Calculated properties

## hP12-WB2 [P63/mmc]
SCAN results
volume: 9.0 Å³ per atom
measured: volume = 8.91 Å³/atom (diffraction)

## La4InSbS9 [P41212]
r²SCAN0 results
lattice constant a: 10.350 Å
lattice constant c: 28.319 Å
measured: a = 10.273, c = 28.312 Å (293 K, diffraction)

## PbTaSe2 [P-6m2]
optB88-vdW results
net moment: 0.00 μB per atom

## MoF5 [C2/m]
r²SCAN+D3 results
remark: D3 may have made this false
calculated band gap: 0.76 eV

## B1 DyAs
optB88-vdW results
lattice constant a: 5.800 Å
measured: a = 5.78 Å (NaCl type)

## SrGa2S4 [Fddd]
LAK results
volume: 24.3 Å³ per atom

## 211 MAX phase Ti2AlC
HSE06+D3 results
energy of formation: -0.83 eV per atom

## SnF4 [I4/mmm]
PBEsol results
calculated least direct gap: 3.53 eV

## YB4 [P4/mbm]
PBE0 results
lattice constant a: 7.077 Å
lattice constant c: 4.008 Å
measured: a = 7.099 Å (UB4 type, single crystal, 298 K)

## O3-LiVO2
revPBE results
remark: in its own antiferromagnetic order
net moment: 0.00 μB per atom

## Ni2NbSn [Fm-3m]
BEEF-vdW results
longitudinal speed of sound: 4.89 km/s
transverse speed of sound: 2.05 km/s
Debye temperature: 267 K
measured: Debye temperature = 206 K (Heusler)

## Ni2P [P-62m]
revTPSS results
net moment: 0.00 μB per atom